SrFe2As2 (I4/mmm)
functional: BEEF-vdW
remark: the same as without the splitting, since it is a metal in BEEF-vdW
highest phonon at Γ with LO-TO splitting: 260 cm⁻¹

A15 Cr3Si
functional: BLYP
bulk modulus: 221 GPa

NaBH4 (P42/nmc)
functional: AM05
lattice constant a: 4.349 Å
lattice constant c: 5.897 Å
expt.: a = 4.354, c = 5.907 Å (tetragonal, 78 K, body-centred cell, X-ray diffraction)

α-MoNa2O4
functional: HSE06
lattice constant a: 9.131 Å
expt.: a = 9.108 Å (spinel, 298 K)

Rb2CO3 (P21/c, monoclinic), r²SCAN-relaxed geometry
functional: diffusion Monte Carlo
cohesive energy: 4.82 eV per atom

Nb3Se5Cl7 (P21/m)
functional: PBEsol
lattice constant a: 7.979 Å
lattice constant b: 12.530 Å
lattice constant c: 8.272 Å
cell angle β: 110.14 degrees

CsIO3 (R3m)
functional: LDA
volume: 18.1 Å³ per atom
expt.: volume 20.37 Å³/atom (296 K, diffraction)

monoclinic MnCuO2
functional: r²SCAN+D3
volume: 11.3 Å³ per atom
expt.: volume 11.38 Å³/atom (diffraction)